Na4BaP2 (R-3m) by DFT (r2SCAN) => calculated band gap 1.44 eV
low quartz (silicon dioxide), at a pressure of 8 GPa by DFT (r2SCAN) (remark: without LO-TO splitting) => top optical phonon 1154 cm⁻¹ [lab value: SiO2 (P3221) at ambient pressure: highest zone-centre phonon = 1157 cm⁻¹ (1.5 K, infrared reflectivity fit)]
SnHg2Zn2Te5 (R3m) by DFT (r2SCAN) => hole mass (harmonic mean over directions) 0.197 m_e
Heusler Rh2CuSn by HSEsol+SOC => volume 14.1 Å³ per atom [lab value: volume = 14.51 Å³/atom (diffraction)]
MgHfAu2 (Fm-3m) by PET-OMAD-S (machine-learned potential) => shear modulus (Hill average) 40.56 GPa, Young's modulus (Hill average) 109.9 GPa, elastic constant C11 160.8 GPa, elastic constant C12 109.0 GPa, elastic constant C44 54.76 GPa, Poisson's ratio (Hill average) 0.355
MgCdSe2 (P-4m2), -1.5% biaxial strain in the (100) plane by hybrid DFT (HSE06) => calculated band gap 2.34 eV
CaTlN (P4/nmm) by DFT (LDA) => volume 18.0 Å³ per atom
ZnH2CdO2Cl2 (P3m1) by DFT (LDA) => hole mass (harmonic mean over directions) 1.312 m_e, shear modulus (Hill average) 16.18 GPa, Young's modulus (Hill average) 44.33 GPa, elastic constant C11 103.3 GPa, elastic constant C12 64.25 GPa